Formula & Space group & System & Theory & Mean atomic volume [Å3/atom] & measured \\
\hline
Cs2SnI6 & Fm-3m & -2% uniaxial strain along [001] & PBE+D3(BJ) & 44.3 & unstrained Cs2SnI6 (Fm-3m): volume = 43.67 Å³/atom (293 K, diffraction) \\
PbCuO$_{2}$ & P4/nmm & - & rev-vdW-DF2 & 15.9 & - \\
CdCl$_{2}$ (cadmium chloride) & R$\bar{3}$m & +0.75% (0001) biaxial strain & r²SCAN+D3(BJ) & 24.9 & unstrained CdCl2 (R-3m): volume = 24.94 Å³/atom (diffraction) \\
Ga$_{2}$B$_{2}$N$_{3}$As & Pmm2 & pressure: 6 GPa & rev-vdW-DF2 & 12.4 & - \\
GeSi7 & R3m & +0.8% biaxial strain in the (0001) plane & Tersoff (force field) & 20.6 & - \\
CrVO$_{4}$ (chromium vanadate) & Cmmm & - & PBEsol & 9.5 & CrVO4 (Cmcm): volume = 11.38 Å³/atom (diffraction) \\
ordered Ge$_{0.5}$Si$_{0.5}$O$_{2}$ & C2 & - & MACE-MPA-0 (machine-learned potential) & 16.5 & - \\
R8 silicon & R$\bar{3}$ & +1% (0001) biaxial strain & PBEsol & 18.3 & unstrained Si (Fd-3m): volume = 20.02 Å³/atom (diffraction) \\